## monoclinic ScAl3O6 (scandium aluminum oxide) (Cm), ε_biax = +3.6% in the (100) plane
r2SCAN results
remark: doubtful
hole conductivity effective mass (directional harmonic mean): 3.877 m_0
elastic strain energy: 25.10 meV atom⁻¹

## W2SSe3 (Pmn21), -2.25% biaxial strain in the (001) plane, other dimensions held
LDA results
remark: doubtful
electron effective mass m*: 0.38 m_0

## tetragonal Sn2SSe (P4/mmm), in the unit cell of Cd2SSe
PBEsol results
lowest zone-center optical phonon frequency (negative if imaginary): 47.17 cm⁻¹

## InF3 (R-3c)
optB88-vdW results
bulk modulus: 54 GPa

## tetragonal CdF2 (cadmium fluoride) (P4_2/mnm)
r2SCANh results
calculated minimum direct band gap: 4.560 eV
experiment: CdF2 (Fm-3m): smallest direct gap = 8.7 eV

## TaSe2 (tantalum selenide), two-dimensional structure, uniaxial strain of -3% parallel to the shortest primitive vector
r2SCAN results
WF: 5.46 eV

## hexagonal ZrSiC2 (P6_3mc), ε_biax = -1.2% in the (0001) plane
PET-OMAD-S+D3(BJ) (machine-learned potential) results
elastic strain energy: 3.171 meV atom⁻¹
average in-plane stress (σxx + σyy)/2 (tensile > 0): -3.351 GPa

## tetragonal PbSi (lead silicide) (I-4m2)
PET-MAD-S 1.6 (machine-learned potential) results
heat of formation: 0.61 eV atom⁻¹

## stannite Cu2HgSnS4
SevenNet-0 (machine-learned potential) results
atomic volume: 22.0 Å^3/atom

## 10H-SiC (P3m1)
r2SCAN results
a-axis lattice constant: 3.077 angstrom
c lattice constant: 25.18 angstrom
theoretical density: 3.225 g/cm^3
mean nearest-neighbor separation: 1.884 angstrom
distance from silicon to the closest atom in its first coordination shell: 1.883 angstrom
longest Si bond length in the first coordination shell: 1.894 angstrom
experiment: a = 3.08, c = 25.18 Å (10H); SiC (phase not stated): density = 3.2 g/cm³ (fibre)

## Pb2HfNbO6 (I4/m)
SevenNet-l3i5 (machine-learned potential) results
heat of formation: -2.22 eV atom⁻¹

## rhombohedral K3Cu3As2 (potassium copper arsenide) (R-3m), ε_biax = -1.5% in the (0001) plane
r2SCAN results
(0001) out-of-plane strain: 1.101 %

## orthorhombic Ta2HfC3 (tantalum hafnium carbide) (Immm)
PET-OMAD-S (machine-learned potential) results
lowest zone-center optical phonon frequency (negative if imaginary): 119.9 cm⁻¹

## hexagonal WSi2, ε_biax = +2% in the (11-20) plane
PBEsol results
remark: doubtful: the gap is so narrow that the bands may be crossed or inverted
calculated band-gap energy: 0.03 eV
experiment: WSi2 (hexagonal, P6222): band gap = 0.4 eV (film, thermal gap from intrinsic region above 800 K, metastable phase, sheet resistivity vs temperature)

## trigonal Ti2Si3C5 (P3m1), uniaxial strain ∥ [0001]: +1%
PBE results
remark: doubtful
electron effective mass m*: 0.97 m_0

## cubic Ba2TiSnO6 (barium titanium tin oxide) (Fm-3m), (001) plane strained biaxially by +1.6%, remaining dimensions unchanged
PBEsol results
εs: 40.4